How well do first-principles methods describe In (I4/mmm)?

Longitudinal speed of sound
- calculated, BEEF-vdW: 2.26 km/s
- calculated, vdW-DF3-opt2: 2.6 km/s
- calculated, PBE: 2.401 km/s
- calculated, revPBE: 2.37 km/s
- calculated, AM05: 2.73 km/s
- calculated, revTPSS: 2.83 km/s
- calculated, PBE+D3(BJ): 2.553 km/s
- calculated, r²SCAN: 2.61 km/s
- calculated, PBE+D3: 2.518 km/s
- calculated, SCAN: 2.55 km/s
- calculated, vdW-DF-cx: 2.73 km/s
- calculated, LDA: 2.79 km/s
- calculated, PBEsol: 2.603 km/s
- calculated, vdW-DF2: 1.99 km/s
- lab: 2.56 km/s (polycrystal, 293 K)

Plasma energy
- calculated, LDA: 10.58 eV
- calculated, BEEF-vdW: 10.54 eV
- calculated, PW91: 9.958 eV
- calculated, MGGAC: 10.71 eV
- calculated, PBEsol: 10.72 eV
- calculated, r²SCAN: 10.65 eV
- calculated, vdW-DF2: 7.963 eV
- calculated, PBE: 10.04 eV
- calculated, PBE+D4: 10.54 eV
- calculated, PBE+D3: 10.39 eV
- calculated, PBEsol+D3(BJ): 11.03 eV
- calculated, optB86b-vdW: 10.25 eV
- calculated, rev-vdW-DF2: 10.06 eV
- calculated, OFR2: 10.46 eV
- lab: 10.9 eV (unrestricted Drude plus two-Lorentz fit)

Resistivity at 300 K
- calculated, phonons alone in r2SCAN, at 300 K: 10.13 μΩ cm
- calculated, r²SCAN: 10.34 μΩ cm
- calculated, PBEsol: 7.724 μΩ cm
- lab: 8 μΩ cm (polycrystal, 273 K, handbook value)
- lab: 8.8 μΩ cm (face-centred tetragonal)
- lab: 8.4 μΩ cm (293 K)

Young's modulus
- calculated, vdW-DF2: 6.77 GPa
- calculated, PBE: 10.17 GPa
- calculated, LDA: 21.8 GPa
- calculated, r²SCAN: 16.4 GPa
- calculated, optB86b-vdW: 22 GPa
- calculated, revTPSS: 28.8 GPa
- calculated, revPBE: 11.9 GPa
- calculated, rev-vdW-DF2: 19.9 GPa
- calculated, WC: 9.34 GPa
- calculated, AM05: 24.8 GPa
- calculated, PBEsol: 13.18 GPa
- calculated, BEEF-vdW: 8.64 GPa
- calculated, SCAN: 13.4 GPa
- calculated, RPBE: 11.7 GPa
- lab: 10.5 GPa (298 K)
- lab: 10.8 GPa (face-centred tetragonal)
- lab: 10.7 GPa (tetragonal)
- lab: 11 GPa (293 K)

Grüneisen parameter at 300 K
- calculated, PBEsol: 2.478
- lab: 2.24

C44
- calculated, PET-OMAD-S (machine-learned potential): 10.71 GPa
- calculated, optB86b-vdW: 5.2 GPa
- calculated, r²SCAN: 6.45 GPa
- calculated, LDA: 10.77 GPa
- calculated, PBE: 9.42 GPa
- calculated, MS2: 7 GPa
- calculated, SevenNet-l3i5 (machine-learned potential): -1.01 GPa
- calculated, revTPSS: 9.1 GPa
- calculated, vdW-DF-cx: 6.9 GPa
- calculated, AM05: 7.3 GPa
- calculated, optB88-vdW: 4.3 GPa
- calculated, PET-OMat-S (machine-learned potential): 22.05 GPa
- calculated, RPBE: 4.9 GPa
- calculated, PBEsol: 12.32 GPa
- lab: 6.51 GPa (tetragonal, single crystal)
- lab: 6.55 GPa (single crystal, 293 K)
- lab: 6.6 GPa (tetragonal)